With PW91, we obtain for rutile SnO2 [P4_2/mnm, No. 136] (+3% biaxial strain in the (001) plane) a mean atomic volume of 14 Å³/atom. Experiment gives unstrained SnO2 (P42/mnm) a volume of 11.91 Å³/atom (diffraction).

Calculations on SnGe3O8 [P2, No. 3] (-2% uniaxial strain along [001]) with GGA-PBEsol yield a mean atomic volume of 10 Å³/atom.

With PET-OMat-S (machine-learned potential), we obtain for TiO2 [P42/nmc] a mean atomic volume of 10 Å³/atom. Experimentally, TiO2 (P42/mnm) has a volume of 10.40 Å³/atom (diffraction).

With MACE-MPA-0 (machine-learned potential), we obtain for Hf3NbN2 [Amm2, No. 38] a mean atomic volume of 15 Å³/atom.

With LDA, we obtain for ScBN2 [P3m1, No. 156] a mean atomic volume of 10 Å³/atom.

Calculations on Pb2LaNbO6 [Pmm2, No. 25] with MACE-MPA-0 (machine-learned potential) yield a mean atomic volume of 18 Å³/atom.

With LDA, we obtain for YAlO3 [R-3c, No. 167] a mean atomic volume of 10 Å³/atom. Measurements on YAlO3 (P63/mmc) find a volume of 12.34 Å³/atom (diffraction).

With GGA-PBE, we obtain for halite (NaCl) a mean atomic volume of 23 Å³/atom. In experiments on it, the volume is 22.42 Å³/atom (295 K, diffraction).

With GGA-PBEsol, we obtain for GdNiO3 [Pm-3m, No. 221] (at 3 GPa) a mean atomic volume of 10 Å³/atom.

Calculations on Zn2SSe [P3m1, No. 156] (+4.5% biaxial strain in the (0001) plane) with LDA yield a mean atomic volume of 21 Å³/atom.

With r²SCAN, we obtain for Ga2InBAs4 [Pm, No. 6] a mean atomic volume of 22 Å³/atom.

With r²SCAN, we obtain for GeSi3O8 [Fmm2] a mean atomic volume of 18 Å³/atom.